DFT results

In experiments on unstrained SrCuO2 (phase not stated), the optical gap is 1.8 eV. With DFT (LDA), we obtain for infinite-layer SrCuO<sub>2</sub> (biaxial ε<sub>∥</sub> = +1.6%, (001) plane) a calculated band gap of 0.0 eV.
Calculations on rhombohedral GaAlB<sub>2</sub>N<sub>4</sub> (R3m) (biaxial ε<sub>∥</sub> = +2%, (0001) plane) with BLYP yield a calculated smallest direct gap of 3.387 eV.
With DFT-PBEsol, we obtain for tetragonal LaCu<sub>2</sub>P<sub>2</sub> (I4/mmm) a lowest optical phonon at the zone centre (negative if imaginary) of 108.1 cm⁻¹, a resistivity from phonons at 300 K (in the basal plane) of 40.86 μΩ cm, a resistivity from phonons at 300 K (along c) of 20.05 μΩ cm, an electron-phonon coupling constant λ of 0.508 and an electrons' mean free path at 300 K of 5.661 nm.
With MS1, we obtain for monoclinic ordered Ta<sub>5</sub>Si<sub>0.5</sub>Ge<sub>0.5</sub> (C2/m) (remark: doubtful: it includes the strain energy of another functional's geometry) a formation energy of -0.1 eV/atom.
Calculations on monoclinic Ba<sub>3</sub>ZnCdSb<sub>4</sub> (Cm) with DFT-HSE06 yield a calculated band gap of 0.0 eV.
Calculations on trigonal ordered AlP<sub>0.5</sub>As<sub>0.5</sub> (P3m1) (in the unit cell of Ga<sub>2</sub>PAs) with DFT-r2SCAN (remark: without LO-TO splitting) yield a highest zone-center phonon frequency of 471 cm-1.
Calculations on tetragonal ZrNiCuSi<sub>2</sub> (I-4m2) with BLYP yield a calculated band gap of 0.0 eV.
With DFT-r2SCAN, we obtain for orthorhombic TiW<sub>2</sub>RuN<sub>2</sub> (Imm2) a volume of 12 Å³/atom.
Calculations on monoclinic Ca<sub>2</sub>Cd<sub>3</sub>Se<sub>4</sub>Te (Cm) with DFT (LDA) (remark: doubtful: it includes the strain energy of another functional's geometry) yield an energy of mixing from Ca5Se4Te and Cd5Se4Te in the I4/m structure of 17.66 meV/atom.
With DFT-r2SCAN, we obtain for hexagonal ZnTi (P-6m2) a volume of 16 Å³/atom.
When unstrained Cu (Fm-3m) is measured, the band gap is 0 eV (a metal, no gap). With HISS, we obtain for fcc copper (uniaxial [110] strain of +2%, laterally clamped) a calculated band gap of 0.0 eV.
Calculations on tetragonal Sr<sub>2</sub>CaSbCl<sub>3</sub> (P4/mmm) with DFT (LDA) yield a mean electronic relative permittivity of 4.648 and a long-wavelength refractive index (mean over directions) of 2.156.